Task: estimate the r2SCAN result for Fe5SiB2 (space group #140).
Answer: highest magnetic moment on any atom 2.57 μB, Js 1.664 T, abs((N_↑ − N_↓)/(N_↑ + N_↓)) at EF 38 % and energy of the lowest non-ferromagnetic order relative to the ferromagnetic state 32 meV per magnetic atom
When it is measured, the net moment is 1.13 μB/atom (at 5 K, from the magnetisation in 5 T, on a polycrystal).

Task: estimate the r2SCAN+rVV10 result for V5Se8 (space group #12).
Answer: highest magnetic moment on any atom 1.86 μB, Js 0.41 T, abs((N_↑ − N_↓)/(N_↑ + N_↓)) at EF 100 % and energy of the lowest non-ferromagnetic order relative to the ferromagnetic state 12 meV per magnetic atom

Task: estimate the r2SCAN result for Fe13Ge3 (space group #221).
Answer: highest magnetic moment on any atom 2.89 μB, Js 2.02 T, abs((N_↑ − N_↓)/(N_↑ + N_↓)) at EF 48 % and energy of the lowest non-ferromagnetic order relative to the ferromagnetic state 101 meV per magnetic atom

Task: estimate the r2SCAN result for MoPt2-type VPt2 (space group Immm).
Answer: highest magnetic moment on any atom 1.11 μB, Js 0.00 T, abs((N_↑ − N_↓)/(N_↑ + N_↓)) at EF 0.00 % and energy of the lowest non-ferromagnetic order relative to the ferromagnetic state -53 meV per magnetic atom

Task: estimate the r2SCAN result for V6Ga2H (space group #115).
Answer: highest magnetic moment on any atom 1.28 μB, Js 0.05 T and abs((N_↑ − N_↓)/(N_↑ + N_↓)) at EF 4 %

Q: What does r2SCAN give for ZrTi2Sb (space group #63)?
A: The highest magnetic moment on any atom is 0.71 μB, the Js is 0.00 T, the abs((N_↑ − N_↓)/(N_↑ + N_↓)) at EF is 0.00 % and the energy of the lowest non-ferromagnetic order relative to the ferromagnetic state is -28 meV per magnetic atom.

Q: What does r2SCAN give for Tb3Al (space group #221) (remark: 4f moments left out; the magnetic order is undecided)?
A: The highest magnetic moment on any atom is 0.16 μB, the Js is 0.08 T, the abs((N_↑ − N_↓)/(N_↑ + N_↓)) at EF is 5 % and the energy of the lowest non-ferromagnetic order relative to the ferromagnetic state is 2 meV per magnetic atom.

Task: estimate the r2SCAN result for NdScSb (space group #139) (remark: 4f moments left out).
Answer: highest magnetic moment on any atom 0.53 μB, Js 0.00 T, abs((N_↑ − N_↓)/(N_↑ + N_↓)) at EF 0.00 % and energy of the lowest non-ferromagnetic order relative to the ferromagnetic state -9 meV per magnetic atom

Q: What does r2SCAN give for D03 Fe3Ga (space group Fm-3m)?
A: The highest magnetic moment on any atom is 2.71 μB, the Js is 1.837 T, the abs((N_↑ − N_↓)/(N_↑ + N_↓)) at EF is 72 % and the energy of the lowest non-ferromagnetic order relative to the ferromagnetic state is 113 meV per magnetic atom.
In the lab, it shows an ordered moment of 2.18 μB (for Fe, 298 K, site D).

Task: estimate the r2SCAN result for low-temperature Mn4Al11.
Answer: highest magnetic moment on any atom 2.62 μB, Js 0.12 T and abs((N_↑ − N_↓)/(N_↑ + N_↓)) at EF 10 %

Task: estimate the r2SCAN result for Sc2FeSi2 (space group #12).
Answer: highest magnetic moment on any atom 1.90 μB, Js 0.00 T, abs((N_↑ − N_↓)/(N_↑ + N_↓)) at EF 0.00 % and energy of the lowest non-ferromagnetic order relative to the ferromagnetic state -69 meV per magnetic atom

Task: estimate the r2SCAN result for Ta3VC4 (space group #221).
Answer: highest magnetic moment on any atom 1.30 μB, Js 0.00 T, abs((N_↑ − N_↓)/(N_↑ + N_↓)) at EF 0.00 % and energy of the lowest non-ferromagnetic order relative to the ferromagnetic state -172 meV per magnetic atom